## ordered Mg0.125Zn0.875O [P3m1], (0001)-plane biaxial strain: -1%
PBEsol results
lattice parameter a: 3.212 Å
c-axis lattice parameter: 21.03 Å
density: 5.391 g/cm³
avg. NN distance rNN: 1.966 Å
minimum first-shell distance around Mg: 1.952 Å
longest Mg bond length in the first coordination shell: 1.976 Å

## Ga5CoTi [P4/mmm], under an applied pressure of 6 GPa
PBE results
lattice parameter a: 4.016 Å
c-axis lattice parameter: 6.428 Å
density: 7.294 g/cm³
avg. NN distance rNN: 2.504 Å
minimum first-shell distance around Ga: 2.399 Å
longest Ga bond length in the first coordination shell: 2.840 Å

## In2Zn3S6 [P3m1]
PBE+D3(BJ) results
lattice parameter a: 3.864 Å
c-axis lattice parameter: 18.15 Å
density: 4.374 g/cm³
avg. NN distance rNN: 2.375 Å
minimum first-shell distance around In: 2.460 Å
longest In bond length in the first coordination shell: 2.666 Å
lab value: a = 3.87, c = 18.9 Å (X-ray diffraction); In2Zn3S6 (hexagonal): density 4.23 g/cm³

## MoNbN2 [P-3m1], under an applied pressure of 5 GPa
r2SCAN results
lattice parameter a: 2.874 Å
c-axis lattice parameter: 5.733 Å
density: 8.781 g/cm³
avg. NN distance rNN: 2.184 Å
minimum first-shell distance around Nb: 2.210 Å
longest Nb bond length in the first coordination shell: 2.210 Å

## ordered In0.5Ga0.5S [P-6m2], uniaxially strained by -1.5% along [1-100]
PBE+D3(BJ) results
lattice parameter a: 3.695 Å
c-axis lattice parameter: 15.88 Å
density: 4.357 g/cm³
avg. NN distance rNN: 2.435 Å
minimum first-shell distance around S: 2.377 Å
longest S bond length in the first coordination shell: 2.497 Å

## Pb3Sn3STe5 [Pmmm]
r2SCAN results
lattice parameter a: 4.503 Å
lattice parameter b: 6.382 Å
c-axis lattice parameter: 13.53 Å
density: 7.039 g/cm³
avg. NN distance rNN: 3.144 Å

## MgPbS2 [P3m1]
r2SCAN+rVV10 results
lattice parameter a: 4.059 Å
c-axis lattice parameter: 7.782 Å
density: 4.420 g/cm³
avg. NN distance rNN: 2.535 Å

## Zn3Hg2CdO6 [Cm], (100)-plane biaxial strain: +3%
PBEsol results
lattice parameter a: 18.08 Å
lattice parameter b: 3.450 Å
c-axis lattice parameter: 5.579 Å
density: 7.689 g/cm³
avg. NN distance rNN: 2.048 Å
minimum first-shell distance around Cd: 2.165 Å

## NbTaCN [P-6], uniaxially strained by +2% along [0001]
PBE results
lattice parameter a: 5.257 Å
c-axis lattice parameter: 6.044 Å
density: 10.33 g/cm³
avg. NN distance rNN: 2.111 Å
minimum first-shell distance around C: 2.112 Å
longest C bond length in the first coordination shell: 2.186 Å

## Sn2Pb2O5Te [I422], under an applied pressure of 2 GPa
r2SCAN results
lattice parameter a: 5.807 Å
c-axis lattice parameter: 9.635 Å
density: 8.783 g/cm³
avg. NN distance rNN: 2.333 Å
mean distance d_avg of the 8 nearest atoms from the Pb site: 2.898 Å

## WN [P63/mmc], (0001)-plane biaxial strain: -3%
PBEsol results
lattice parameter a: 2.747 Å
c-axis lattice parameter: 11.70 Å
density: 17.20 g/cm³
avg. NN distance rNN: 2.139 Å
minimum first-shell distance around W: 2.122 Å
longest W bond length in the first coordination shell: 2.193 Å
lab value: unstrained WN (hexagonal, P-6m2): density 15.94 g/cm³

## NbWCSi [R3m], (0001)-plane biaxial strain: +3.6%
r2SCAN results
lattice parameter a: 3.242 Å
c-axis lattice parameter: 18.44 Å
density: 9.402 g/cm³
avg. NN distance rNN: 2.288 Å
minimum first-shell distance around Si: 2.647 Å
longest Si bond length in the first coordination shell: 3.242 Å

## Co5Fe3B4 [Amm2], uniaxially strained by +1% along [010]
PBE results
lattice parameter a: 7.117 Å
lattice parameter b: 4.255 Å
c-axis lattice parameter: 7.008 Å
density: 7.909 g/cm³
avg. NN distance rNN: 2.100 Å
minimum first-shell distance around Fe: 2.142 Å

## CdMnTe2 [Cm], +1.5% biaxial strain in the (001) plane
PBEsol results
lattice parameter a: 7.815 Å
lattice parameter b: 4.581 Å
c-axis lattice parameter: 7.653 Å
density: 5.447 g/cm³
avg. NN distance rNN: 2.716 Å
minimum first-shell distance around Cd: 2.806 Å

## Ga5Ni9Y4 [R-3m]
PBE results
lattice parameter a: 5.203 Å
c-axis lattice parameter: 35.36 Å

## NaLi3Ta2Nb2O12 [Cm], -1.5% biaxial strain in the (001) plane
PBE results
lattice parameter a: 13.27 Å
lattice parameter b: 6.775 Å
c-axis lattice parameter: 7.772 Å
density: 4.395 g/cm³
avg. NN distance rNN: 1.908 Å
minimum first-shell distance around O: 1.780 Å

## Nb2MnO7 [Cm]
PBE+U results
lattice parameter a: 20.38 Å
lattice parameter b: 3.876 Å
c-axis lattice parameter: 12.01 Å
lattice angle β of the conventional cell: 120.6 degrees

## Ti3C2Ge MAX phase
PBEsol results
lattice parameter a: 3.065 Å
c-axis lattice parameter: 17.71 Å
density: 5.536 g/cm³
avg. NN distance rNN: 2.201 Å
lab value: a = 3.084, c = 17.8 Å (powder, energy-dispersive XRD), density 5.55 g/cm³

## PrAlO3 [R-3c]
PBEsol results
lattice parameter a: 5.316 Å
c-axis lattice parameter: 12.84 Å
density: 6.846 g/cm³
avg. NN distance rNN: 1.992 Å
lab value: a = 5.334, c = 12.97 Å

## Sc2GaAlS6 [R3], +1% uniaxial strain along [0001]
PBEsol results
lattice parameter a: 6.275 Å
c-axis lattice parameter: 16.95 Å
density: 3.266 g/cm³
avg. NN distance rNN: 2.410 Å
minimum first-shell distance around Ga: 2.382 Å
longest Ga bond length in the first coordination shell: 2.636 Å

## Ta2O5 [Cmmm], (001)-plane biaxial strain: +3%
PBE results
lattice parameter a: 3.987 Å
lattice parameter b: 13.54 Å
c-axis lattice parameter: 3.878 Å
density: 7.007 g/cm³
avg. NN distance rNN: 1.979 Å
minimum first-shell distance around O: 1.940 Å
lab value: unstrained Ta2O5 (rhombic): density 8.2 g/cm³

## MoWS2Te2 [P-6m2]
PBE+D3(BJ) results
lattice parameter a: 3.302 Å
c-axis lattice parameter: 12.95 Å
density: 8.132 g/cm³
avg. NN distance rNN: 2.563 Å

## InAgOS [P3m1]
PBE results
lattice parameter a: 3.775 Å
c-axis lattice parameter: 6.543 Å
density: 5.569 g/cm³
avg. NN distance rNN: 2.336 Å
minimum first-shell distance around O: 2.236 Å
longest O bond length in the first coordination shell: 2.451 Å

## Ni5Pt2Fe [P4/mmm], (001)-plane biaxial strain: +0.75%
PBEsol results
lattice parameter a: 5.147 Å
c-axis lattice parameter: 3.576 Å
density: 12.96 g/cm³
avg. NN distance rNN: 2.549 Å
minimum first-shell distance around Ni: 2.546 Å
longest Ni bond length in the first coordination shell: 2.584 Å

## Fe4Co [Fmmm], +1.5% uniaxial strain along [100]
PBEsol results
lattice parameter a: 2.831 Å
lattice parameter b: 3.934 Å
c-axis lattice parameter: 19.67 Å
density: 8.562 g/cm³
avg. NN distance rNN: 2.418 Å
minimum first-shell distance around Co: 2.415 Å

## ReSr3H7 [P63/mmc], uniaxially strained by +3% along [0001]
PBEsol results
lattice parameter a: 5.389 Å
c-axis lattice parameter: 13.28 Å
density: 4.535 g/cm³
avg. NN distance rNN: 2.055 Å
minimum first-shell distance around H: 1.795 Å
longest H bond length in the first coordination shell: 2.466 Å

## Sn8S3Se3Te2 [Pm]
rev-vdW-DF2 results
lattice parameter a: 4.593 Å
lattice parameter b: 4.191 Å
c-axis lattice parameter: 23.18 Å
density: 5.723 g/cm³
avg. NN distance rNN: 2.749 Å
lattice angle β of the conventional cell: 90.05 degrees

## ordered Ge0.8Si0.2 [C2/m], (100)-plane biaxial strain: -1.6%
PBE results
lattice parameter a: 13.36 Å
lattice parameter b: 3.972 Å
c-axis lattice parameter: 9.718 Å
density: 4.678 g/cm³
avg. NN distance rNN: 2.425 Å
minimum first-shell distance around Si: 2.373 Å

## CoVAs [Pnma]
PBE results
lattice parameter a: 6.023 Å
lattice parameter b: 3.727 Å
c-axis lattice parameter: 6.912 Å

## SnPSe3 [P21/c], uniaxially strained by -2% along [100]
PBE results
lattice parameter a: 6.815 Å
lattice parameter b: 7.904 Å
c-axis lattice parameter: 12.04 Å
density: 4.759 g/cm³
avg. NN distance rNN: 2.351 Å
minimum first-shell distance around P: 2.201 Å
lab value: SnPSe3 (P21/c): a = 6.808, b = 7.682, c = 11.667 Å (single crystal, 293 K, single-crystal X-ray diffraction, on the paper's own axes); unstrained SnPSe3 (P21/c): density 5.056 g/cm³ (single crystal, calculated from X-ray cell)

## Ga2CaP2 [P63/mmc]
PBE results
lattice parameter a: 3.869 Å
c-axis lattice parameter: 16.53 Å
density: 3.741 g/cm³
avg. NN distance rNN: 2.544 Å
minimum first-shell distance around Ca: 2.928 Å
longest Ca bond length in the first coordination shell: 2.928 Å
lab value: a = 3.824, c = 16.393 Å (hexagonal, single crystal, 200 K), density 3.853 g/cm³ (hexagonal, single crystal, 200 K, X-ray density)

## WMoSeTe3 [P3m1], +1.2% biaxial strain in the (0001) plane
rev-vdW-DF2 results
lattice parameter a: 3.529 Å
c-axis lattice parameter: 13.75 Å
density: 8.304 g/cm³
avg. NN distance rNN: 2.687 Å
minimum first-shell distance around Mo: 2.580 Å
longest Mo bond length in the first coordination shell: 2.745 Å